First-principles data

Within MACE-MPA-0 (machine-learned potential), AuIn3 (space group P4/mmm) (remark: doubtful: it relaxed to a cell whose proportions differ from the given one's by over 8%) is found to have a ΔH_f of -0.08 eV atom⁻¹. tetragonal MgHfAs₂ (space group #122) was studied in PBE, where its ρ_calc equals 5.237 g cm⁻³, its mean nearest-neighbour distance equals 2.610 Å, its lattice parameter a equals 6.106 Å, its length of lattice vector c equals 12.00 Å and its average distance from the Hf site to its 4 nearest neighbors equals 2.592 Å. MoPdSi2 (space group P21) was studied in PET-OMat-S (machine-learned potential), where its lowest zone-center optical phonon frequency (negative if imaginary) equals 106.4 cm⁻¹. Hf6NbC4N3 (space group R3m) was studied in PBEsol, where its DOS within ~0.4 eV of E_F equals 0.218 states/eV per atom. Within PBE, L12 Pt₃Sn (at p = 2 GPa) is found to have a DOS within ~0.2 eV of E_F of 0.298 states/eV per atom and an average band velocity magnitude at E_F of 3.044 10⁵ m/s. monoclinic ZrSnO₄ (space group #5) (+1.5% biaxial strain parallel to (001), zero out-of-plane strain) was studied in LAK (remark: doubtful: a control may not isolate what it is meant to, or may not be quite as described), where its harmonic average of the effective mass of holes over crystal directions equals 3.445 m_0. Within revPBE, rhombohedral ordered Zr₀.₄Ti₀.₆N (space group #166) (at p = 1.5 GPa) is found to have a DOS within ~0.2 eV of E_F of 0.391 states/eV per atom. Within r2SCAN+rVV10, trigonal ordered W₀.₅Mo₀.₅S₂ (space group #164) is found to have a calculated E_gap of 0.98 eV. In experiments on W0.5Mo0.5S2 (alloy, P63/mmc), the band gap is 1.4 eV (photoluminescence at ambient conditions). tetragonal ordered Cd₀.₅Hg₀.₅Se (space group #115) was studied in PBEsol, where its elastic stiffness constant C44 equals 22.03 GPa, its VRH Poisson's ratio equals 0.370, its longitudinal wave velocity of the polycrystalline aggregate equals 3.237 km/s, its transverse sound velocity v_t of the polycrystalline aggregate equals 1.472 km/s and its Debye temperature derived from elastic moduli equals 161.5 K. Fe9Ga2Al (space group I4/mmm) was studied in vdW-DF-cx (remark: doubtful: it includes the strain energy of another functional's geometry), where its ΔH_f equals -0.13 eV atom⁻¹. rhombohedral Zn₂Sn₂C₃ (space group #160) (fixed Zn₂Ge₂C₃ cell) was studied in PBE, where its DOS within ~0.2 eV of E_F equals 0.152 states/eV per atom. Within PW91, tetragonal Sr₂TiNbSe₆ (space group #123) (remark: without LO-TO splitting) is found to have a highest Γ-point phonon frequency of 242 cm⁻¹. cubic ordered Mg₀.₇₅Zn₀.₂₅O (space group #221) was studied in PBE, where its atomic volume equals 9.8 Å3/atom. rhombohedral ZrW₃C₄ (space group #166) (fixed ZrNb₃C₄ cell) was studied in PBE, where its DOS within ~0.2 eV of E_F equals 0.449 states/eV per atom. monoclinic ordered NiGe₀.₂₅Si₀.₇₅ (space group #4) was studied in r2SCAN, where its ΔH_f equals -0.28 eV atom⁻¹. trigonal magnesium orthogermanate (space group #164) (+1% biaxial strain parallel to (0001), zero out-of-plane strain) was studied in PBE, where its lowest zone-center optical phonon frequency (negative if imaginary) equals 125.2 cm⁻¹, its ⟨ε_∞⟩ equals 3.143, its zero-frequency electronic refractive index (directional average) equals 1.773 and its signed birefringence (n_ε − n_ω) equals 0.070. In experiments on unstrained Mg2GeO4 (spinel, Fd-3m), the refractive index is 1.768 (at 589 nm). Pb5STe4 (space group I4/mmm) was studied in PET-OMat-S (machine-learned potential), where its atomic volume equals 33.9 Å3/atom. Within PET-MAD-S 1.6 (machine-learned potential), hexagonal LiPb (space group #187) is found to have a lowest zone-center optical phonon frequency (negative if imaginary) of 167.1 cm⁻¹. rhombohedral RbLuAsI (space group #160) (at p = 4 GPa) was studied in WC, where its calculated E_gap equals 1.62 eV. Within vdW-DF, cubic perovskite lead metastannate is found to have a B_0 of 130 GPa. Cs2CdSe2O6 (space group R-3m) (-0.75% biaxial strain in the (10-10) plane) was studied in HSE06@PBE, where its calculated E_gap equals 5.56 eV. Within PBE, tetragonal NiPb₃P₄ (space group #121) (at p = 4 GPa) is found to have a DOS within ~0.2 eV of E_F of 0.234 states/eV per atom. Within PBEsol, MgAl2Ge2 (space group P-3m1) is found to have an atomic volume of 19.5 Å3/atom. polar orthorhombic hafnium dioxide (space group #29) (ε = +1.6% along [010], all other strain components zero) was studied in rev-vdW-DF2, where its electron band mass equals 1.83 m_0. diamond (carbon) was studied in PBE0, where its calculated lowest direct band-gap energy E_dir equals 7.702 eV. Experimentally, it has a smallest direct gap of 7.3 eV (ultraviolet reflectance with Kramers-Kronig analysis). Within optB88-vdW, trigonal Al₂NP (space group #156) is found to have a Hill shear modulus of 63.88 GPa, an isotropic Young's modulus in the Voigt–Reuss–Hill (VRH) scheme of 160.7 GPa, an elastic stiffness constant C11 of 191.5 GPa, an elastic stiffness constant C12 of 68.17 GPa, an elastic stiffness constant C13 of 55.66 GPa and an elastic stiffness constant C33 of 256.4 GPa. tetragonal cesium sodium yttrium chloride (space group #123) (ordered, space group P4/mmm, 33% unlike pairs) was studied in r2SCAN, where its atomic volume equals 31.7 Å3/atom. Experimentally, Cs2NaYCl6 (Fm-3m) has a volume of 30.97 Å³/atom (diffraction). cubic CoMgCr₄O₈ (space group #216) was studied in PET-OMat-S (machine-learned potential) (remark: not the ground state), where its atomic volume equals 10.9 Å3/atom. Within HSE06, hexagonal ordered Si₀.₅Sn₀.₅ (space group #187) (remark: doubtful: the step to a band edge, which was taken from another method's bands, may not hold here) is found to have a calculated lowest direct band-gap energy E_dir of 0.587 eV. rhombohedral ordered Ga₀.₈Al₀.₂N (space group #166) was studied in BLYP, where its ΔH_f equals -0.23 eV atom⁻¹. Within PET-MAD-S 1.6 (machine-learned potential), rhombohedral ordered Cd₀.₅Hg₀.₅S (space group #160) (under uniaxial strain of +0.5% in the [11-20] direction) is found to have a strain-induced change in total energy of 0.076 meV/atom and a uniaxial stress σ (positive in tension) of 0.186 GPa. Within PBE, SiO2 (space group I41/amd) is found to have a relative energy vs. the I4/mmm polymorph of 232.0 meV/atom.